Computed values

1. ScAl$_{3}$N$_{4}$ (P3m1, no. 156), temperature: 300, grain: 20: HSE06 lattice thermal conductivity along c at 300 K by the Boltzmann equation in HSE06 45.74 W/(m K)
2. Na$_{2}$B$_{14}$P$_{2}$O$_{4}$N$_{15}$H$_{3}$ (P$\bar{1}$, no. 2): r2SCAN+rVV10 density 2.16 g/cm³, energy above competing phases 41 meV/atom, cohesive energy 6.13 eV/atom
3. MgZn2-type ScTc$_{2}$: isotropic Eliashberg theory in PBEsol superconducting temperature by isotropic Eliashberg theory 18.4 K [expt.: superconducting temperature = 10.9 K]
4. PbSnW2O8 (C2): r2SCAN+rVV10 volume 14.7 Å³ per atom
5. NiAs$_{2}$S$_{4}$ (P2$_{1}$/c, no. 14): an optimally tuned hybrid (PBE-based, with a spin-orbit correction) calculated excess of the least direct gap over the band gap, by the optimally tuned hybrid 0.37 eV
6. ZnTiWO$_{6}$ (P1, no. 1): HSE06 net magnetic moment 0.00 μB per atom
7. Na$_{2}$NbN$_{2}$ (R$\bar{3}$m, no. 166): r2SCAN+rVV10 formation energy -0.77 eV per atom
8. YTiRuO$_{6}$ (P1, no. 1): r2SCAN, with HSE06's ε∞ static dielectric constant 20.2
9. Lu$_{2}$O$_{2}$Te (P$\bar{3}$m1, no. 164): HSE06 calculated least direct gap 1.16 eV
10. Ti6CN5 (C2/m), (131) surface: r2SCAN surface energy 1.57 J/m²
11. GaAlB$_{2}$O$_{6}$ (P2$_{1}$/c, no. 14): r2SCAN calculated band gap 5.21 eV
12. Sc$_{3}$P$_{2}$Te (P6$_{3}$/mmc, no. 194): r2SCAN+rVV10 net magnetic moment 0.00 μB per atom